crystal, symmetry, case, expt., theory, remark, result
ordered InTe0.25Se0.625S0.125, Pm, -, -, PBEsol+D3(BJ), doubtful: the gap is so narrow that the bands may be inverted, hole conductivity effective mass (directional harmonic mean) 0.075 m_e
YInN2(001) surface, I41/amd, 4.7 Å film, -, rVV10, -, work function 4.01 eV
B2 TiRu, Pm-3m, "(110) surface, 6.5 Å film", -, r²SCAN, -, mean density of states in a window of roughly ±0.2 eV centred on EF 0.658 states/eV per atom
ZrMoN2(11-20) surface, P-6m2, 7.5 Å film, -, PBE, doubtful: it includes the strain energy of another functional's geometry, γ_surf 1.96 J m⁻²
TiHfCN(110) surface, P4/mmm, 4.5 Å film, -, PBE, -, mean density of states in a window of roughly ±0.2 eV centred on EF 0.326 states/eV per atom
CoNiSi4, C2/m, "(100) surface, 18.5 Å film", -, MACE-MPA-0 (machine-learned potential), -, γ_surf 1.34 J m⁻²
PdAg3(11-20) surface, P-6m2, 8.4 Å film, -, r²SCAN, -, mean distance to the closest neighbouring atom 2.756 Å; slab thickness between the outermost nuclei 7.041 Å; min. internuclear distance 2.649 Å
Cu3Sn(0001) surface, P63/mmc, 4.3 Å film, "bulk Cu3Sn (Cmcm): band gap 0 eV (metallic, no gap)", PBEsol+D3, -, theoretical bandgap 0.00 eV
Sr2AgAuBi2, P-6m2, "(11-20) surface, 4.9 Å film", -, PBE, -, γ_surf 0.52 J m⁻²
Ge4N4OS, Cm, "neutral Ge vacancy (4-fold site), 30-atom cell, from the pure elements", -, LDA, -, formation energy 10.58 eV
ordered Sn0.75Ge0.25S2, P2/m, "sheet, 2 layers", -, r2SCAN+D3(BJ), doubtful: the result may have an error that comes from the set-up or the analysis, conduction-band effective mass 0.40 m_e
ordered Mg0.25Cd0.75S0.5Se0.5(010) surface, Cm, 8.4 Å film, -, HSE06@PBE, -, theoretical bandgap 2.72 eV